Calculated properties

Formula  Symmetry  experimental value  Method  Result
β-Ag2Te  P21/c  formation enthalpy = -36 kJ/mol (monoclinic, 298 K)  PBE+D3  formation energy per atom -0.03 eV per atom
B4C  Cm  -  DFT-r2SCAN  volume per atom 7.2 Å^3/atom
K2EuGeSe5  P21/c  volume = 29.22 Å³/atom (167 K, diffraction)  vdW-DF-cx  volume per atom 28.2 Å^3/atom
rutile-type CrO₂  -  a = 4.422, c = 2.918 Å (rutile, single crystal, 298 K, X-ray diffraction)  r²SCAN+rVV10  a-axis length 4.391 Å; c 2.909 Å
cubic BaTiO3  Pm-3m  a = 4.01 Å (cubic perovskite, just above 120 C)  vdW-DF2  a-axis length 4.088 Å
Heusler Co2FeGe  Fm-3m  formation enthalpy = -46.39 kJ/mol, or -0.1202 eV/atom (powder, 298 K, high-temperature direct synthesis calorimetry)  RPBE  formation energy per atom -0.15 eV per atom
Heusler Rh2MnSn  Fm-3m  -  PET-OMat (a learned potential that was trained on PBE), at its own relaxed structure and not DFT's  formation energy per atom -0.41 eV per atom
lacunar spinel AlV₄S₈  F4̄3m  -  HSE06+D3  computed minimum direct energy gap 1.53 eV